First-principles data

Q: What does DFT-LDA give for hexagonal GaBr2I (P63/mmc, #194) (remark: doubtful: it includes the strain energy of another functional's geometry)?
A: The formation energy per atom is -0.49 eV/atom.

Task: estimate the HSE result for L12 Cu3Ag.
Answer: formation energy per atom 0.06 eV/atom

Task: estimate the r²SCAN result for In8N3As4P (P3m1).
Answer: formation energy per atom -0.07 eV/atom

Q: What does r²SCAN give for tetragonal strontium cobalt tin germanide (SrCoSn2Ge) (I4mm, #107)?
A: The formation energy per atom is -0.33 eV/atom.

Q: What does DFT-LDA give for orthorhombic SnCu2SiP4 (Ama2, #40) (remark: doubtful: it includes the strain energy of another functional's geometry)?
A: The formation energy per atom is 0.00 eV/atom.

Task: estimate the GGA-PBEsol result for monoclinic zirconium tin nitride (Zr6Sn3N2) (C2/m, #12).
Answer: formation energy per atom -0.98 eV/atom

Q: What does rev-vdW-DF2 give for monoclinic hafnium molybdenum selenide (Hf2MoSe6) (C2/m, #12)?
A: The formation energy per atom is -0.97 eV/atom.

Q: What does GGA-PBEsol give for tetragonal Sn3Mg3S2Te4 (P4mm, #99)?
A: The formation energy per atom is -0.59 eV/atom.

Task: estimate the rev-vdW-DF2 result for trigonal Ge2Bi2S5 (P-3m1, #164).
Answer: formation energy per atom -0.41 eV/atom

Q: What does r²SCAN give for monoclinic Ag2MgSiTeSe3 (Cc, #9)?
A: The formation energy per atom is -0.38 eV/atom.

Q: What does WC give for TcCuF6 (R-3)?
A: The formation energy per atom is -1.89 eV/atom.

Task: estimate the GGA-PBEsol result for orthorhombic MnCu2 intermetallic (Pnma, #62).
Answer: formation energy per atom 0.13 eV/atom

Task: estimate the SOGGA result for orthorhombic TiPt3 intermetallic (Pmmn, #59).
Answer: formation energy per atom -0.84 eV/atom

Q: What does r²SCAN+SOC give for trigonal Mg2Pb4Se5Te (P-3m1, #164)?
A: The formation energy per atom is -0.76 eV/atom.

Task: estimate the GGA-PBEsol result for monoclinic barium zirconium titanium oxide (BaZrTi2O7) (C2, #5).
Answer: formation energy per atom -3.23 eV/atom

Task: estimate the TM result for trigonal Hf3S5Te (P3m1, #156) (remark: doubtful: it includes the strain energy of another functional's geometry).
Answer: formation energy per atom -1.53 eV/atom

Task: estimate the RPA@r²SCAN result for rhombohedral cesium sodium arsenide (CsNa2As) (R3m, #160).
Answer: formation energy per atom -0.48 eV/atom

Task: estimate the HSE result for monoclinic MgGeTl2In2O8 (Cm, #8).
Answer: formation energy per atom -1.38 eV/atom

Q: What does MS0 give for hexagonal strontium cobalt copper phosphide (Sr2CoCuP2) (P-6m2, #187)?
A: The formation energy per atom is -0.65 eV/atom.

Task: estimate the LAK result for orthorhombic molybdenum silicide (MoSi2) (Pnma, #62) (remark: doubtful: it includes the strain energy of another functional's geometry).
Answer: formation energy per atom -0.38 eV/atom
In experiments on MoSi2 (I4/mmm), the formation enthalpy is -132 kJ/mol, or -0.455 eV/atom (298 K, Knudsen effusion).

Task: estimate the r²SCAN result for hexagonal cadmium scandium aluminum oxide (Cd4ScAlO7) (P63/mmc, #194).
Answer: formation energy per atom -2.03 eV/atom

Q: What does DFT-LDA give for orthorhombic Pb2Mg2S3Se (Cmm2, #35)?
A: The formation energy per atom is -0.82 eV/atom.

Q: What does WC give for orthorhombic rubidium silver chloride (Rb2AgCl) (Cmcm, #63) (remark: doubtful: it includes the strain energy of another functional's geometry)?
A: The formation energy per atom is -0.91 eV/atom.

Task: estimate the MACE-MPA-0 (machine-learned potential) result for orthorhombic magnesium lanthanum lutetium oxide (MgLaLuO4) (Aem2, #39).
Answer: formation energy per atom -3.33 eV/atom